DFT results

Task: estimate the r²SCAN result for ZnB4Sn (Pmmm) (P = 16 GPa).
Answer: DOS near EF (about ±0.2 eV) 0.151 states/eV per atom

Task: estimate the GGA-PBE result for silica (I41/amd) ([100] axis strained uniaxially by -0.8%).
Answer: theoretical min. direct gap 6.458 eV
In the lab, unstrained SiO2 (P42/mnm) shows an optical gap of 8.75 eV (single crystal, 290 K, optical absorption threshold).

Task: estimate the r²SCAN result for Hf2ZrO6 (I4/mmm) (at 12 GPa).
Answer: ΔV/V -3.977 %

Q: What does SevenNet-0 (machine-learned potential) give for Sn2Zn3Pt3 (Pm)?
A: The lowest q = 0 optical phonon frequency ν_opt (minus sign if imaginary) is 44.43 1/cm.

Task: estimate the GGA-PBEsol result for Mo6RuNi (Pm-3) (remark: without LO-TO splitting).
Answer: highest Γ-point phonon frequency 289 1/cm

Task: estimate the GGA-PBE result for Ni3Pd2 (C2/m) (FM).
Answer: magnetic moment per atom 0.56 μB per atom

Q: What does r²SCAN give for Sc4GeO8 (C2/m)?
A: The E_form is -3.31 eV/atom.

Q: What does PET-MAD-S 1.6+D3(BJ) (machine-learned potential) give for GaAlP2 (R3m) (remark: without LO-TO splitting)?
A: The highest Γ-point phonon frequency is 443 1/cm.